1. TiSe2 (titanium(IV) selenide), two-dimensional (2D) nanosheet, two monolayers in the same orientation, selenium above selenium: WC EA 5.73 eV
2. K4Cl2IBr (P2/m), (1,1) superlattice: LDA atomic volume 32.0 Å^3/atom
3. AgPb (P4/nmm), (2,2) superlattice: PBEsol θD from the mean sound velocity 129.0 K
4. BiFeO3 (bismuth iron oxide) (R3c): WC (remark: not the ground state) net magnetization 0.62 Bohr magnetons per atom [measured: BiFeO3 (perovskite): saturation moment per atom 0.01 μB (in a saturating field, 5 K, weak ferromagnetism of canted antiferromagnet, epitaxial film, SQUID magnetometry)]
5. CdZnO2 (P3m1): PBEsol E_f -1.21 eV/atom
6. TiCoPtAl (Pmmm): SCAN (remark: doubtful: the average over energy may be far from the value at the Fermi level itself, and can even change the other way) DOS near EF (about ±0.4 eV) 0.772 states/eV per atom
7. MgCdO2 (Cm): PBE (remark: doubtful) hole effective mass (harmonic mean over directions) 0.765 m0
8. HfTiN2 (P-6m2): LDA atomic volume 10.2 Å^3/atom
9. In2NaLiO2 (P4/mmm), (2,2) superlattice: PBE E_f -0.97 eV/atom
10. Cd2ZnS2Te (Imm2): PBE E_f -0.56 eV/atom
11. BaCaAl4Pb2Si2 (P3m1), (2,2) superlattice: PBE D_calc 4.782 g/cm^3, avg. NN distance rNN 2.730 Å, lattice parameter along the a axis 4.397 Å, c-axis lattice parameter 31.35 Å, average nearest-neighbor distance around Ca (CN = 9) 3.287 Å, average nearest-neighbor distance around Ba (CN = 9) 3.551 Å
12. AgAlTe2 (silver aluminum ditelluride) (P3m1): PBEsol calculated band gap Eg 0.00 eV [measured: AgAlTe2 (I-42d): band gap 2.35 eV]
13. FeCoNi (Pmc2_1), (2,2) superlattice: PET-OMat-S (machine-learned potential) E_f 0.02 eV/atom
14. Fe2Ni2Co (P4/m), (1,1) superlattice: PBEsol (remark: doubtful: the average over energy may be far from the value at the Fermi level itself, and can even change the other way) DOS near EF (about ±0.4 eV) 0.929 states/eV per atom, spin polarisation near the Fermi level -38.25 %
15. Zr3CN (R32): MACE-MPA-0 (machine-learned potential) E_f -1.11 eV/atom
16. NaLiTaNbO6 (R3), (1,1) superlattice: MACE-MPA-0 (machine-learned potential) arithmetic mean of the Voigt and Reuss shear moduli 56.50 GPa, modulus of elasticity (Hill average) 142.2 GPa, single-crystal elastic constant C11 182.2 GPa, single-crystal elastic constant C12 49.28 GPa, single-crystal elastic constant C13 56.76 GPa, single-crystal elastic constant C33 195.1 GPa
17. TaWSe2S2 (P3m1), (4,4) superlattice: LDA (remark: doubtful: it includes the strain energy of another functional's geometry) E_f -0.88 eV/atom
18. ZnCdTe2 (P3m1), 2 + 2 superlattice: PBE hole effective mass (harmonic mean over directions) 0.185 m0
19. Ag2PdSn (Pmn2_1): PBEsol E_f -0.22 eV/atom
20. GaAs (gallium monoarsenide): LDA atomic volume 22.3 Å^3/atom [measured: volume 22.59 Å³/atom (diffraction)]
21. Ga2AlInN2As2 (P3m1), 1 + 1 superlattice: PBE DOS near EF (about ±0.4 eV) 0.215 states/eV per atom
22. Ru4Ir2CoNi (Pmmn), (2,2) superlattice: PBE DOS near EF (about ±0.4 eV) 1.317 states/eV per atom
23. ZrCl (zirconium(I) chloride), two-dimensional (2D) nanosheet: r²SCAN+rVV10 (remark: doubtful) DOS near EF (about ±0.2 eV) 0.198 states/eV per atom
24. In2Al2PAs3 (R3m): revPBE+D3 calculated band gap Eg 0.70 eV
25. MoSe2 (molybdenum(IV) selenide), two-dimensional (2D) nanosheet, bilayer, 180° twist, Se above a hollow site: HSE06@PBE EA 3.55 eV
26. TaSb2 (tantalum diantimonide) (C2/m): LDA DOS near EF (about ±0.4 eV) 0.206 states/eV per atom
27. HfSSe, two-dimensional (2D) nanosheet, two monolayers in the same orientation, sulfur above sulfur: rSCAN (remark: doubtful) EA 5.15 eV
28. Ta2MoCo (Fm-3m): LDA (remark: doubtful: it includes the strain energy of another functional's geometry) E_f -0.11 eV/atom
29. InGaSe2, two-dimensional (2D) nanosheet, two monolayers stacked with a 180° twist, selenium above indium: PBEsol+D3(BJ) (remark: doubtful) EA 4.61 eV
30. CrS2 (chromium disulfide) (I-42d): PBE net magnetization 0.67 Bohr magnetons per atom
31. GaAlAs2 (R3m): PBE+D3 atomic volume 23.3 Å^3/atom
32. WC-type tantalum(IV) carbide: BLYP atomic volume 12.0 Å^3/atom [measured: TaC (Fm-3m): volume 11.04 Å³/atom (diffraction)]